Compound & Symmetry & Case & Theory & Remark & Result & experiment \\
\hline
γ′-Ni3Al & Pm-3m & +1.6% biaxial strain in the (001) plane, other dimensions held & optB86b-vdW+SOC & - & density of states within about 0.2 eV of the Fermi energy 0.937 states/eV per atom; highest spin moment of any atom 0.247 μ_B; magnitude of the largest atomic orbital magnetic moment 0.016 μ_B & unstrained Ni3Al (cubic Cu3Au type (L1_2), Pm-3m): ordered moment = 0.075 μB (for Ni, magnetisation) \\
NaAgPbCdCl6 & R3 & - & PBEsol+D3(BJ) & doubtful & hole effective mass (harmonic mean over directions) 4.680 m₀ & - \\
CuB₂O₄ (copper metaborate) & C2/c & - & GGA-PBEsol & not the ground state & highest spin moment of any atom 0.635 μ_B & - \\
ordered HfAs₀.₅P₀.₅ & R3m & - & TASK & - & calculated energy band gap 0.0 eV & - \\
GaAlBAs₃ & P3m1 & under 5 GPa & GGA-PBEsol & - & lowest optical-branch frequency at the BZ center (negative for an imaginary mode) 52.90 1/cm; average κ_L at 300 K 27.89 W/mK; lattice thermal conductivity perpendicular to the c axis at 300 K 31.79 W/mK; κ_L,c(300 K) 20.10 W/mK; average κ_L at 300 K (isotopically pure) 28.34 W/mK & - \\
TiCu₄Al & Cmmm & - & MS2 & - & calculated energy band gap 0.0 eV & - \\
TaTiC & Cm & - & HSE & - & formation enthalpy -0.7 eV/atom & - \\
CsLuO₂ & P6₃/mmc & - & GGA-PBEsol & - & V/N 17 A^3/atom & - \\